First-principles data

formula	symmetry	theory	volume per atom [Å³ per atom]	measured
Ti6GaSb	Pm-3	r2SCAN meta-GGA	17.0	-
monoclinic PdSO3	P2_1/m	r²SCAN+rVV10	13.9	-
D019 Fe3Ga	-	r2SCAN meta-GGA	12.2	Fe3Ga (Pm-3m): volume 12.45 Å³/atom (diffraction)
anti-CdCl2-type Cs2O	R-3m	r²SCAN+rVV10	31.9	volume 33.10 Å³/atom (diffraction)
triclinic CuB11S12O54	P1	r²SCAN+rVV10	10.7	-
orthorhombic Nb3SiN	Cmcm	r2SCAN meta-GGA	14.1	-
Rb2Se5	P212121	r²SCAN+rVV10	31.3	volume 32.22 Å³/atom (diffraction)
monoclinic Pb5Bi4	P2_1/m	r²SCAN+rVV10	32.5	-
Na32Mn7HfO32	P1	r²SCAN+U	13.5	-
Sc4Ni2Hg5	I4/mmm	r2SCAN meta-GGA	19.7	-
Bi4MoSi5O18	Pm	HSE06 hybrid DFT	14.5	-
Ta3Te2	I4/mmm	vdW-DF-cx	21.9	-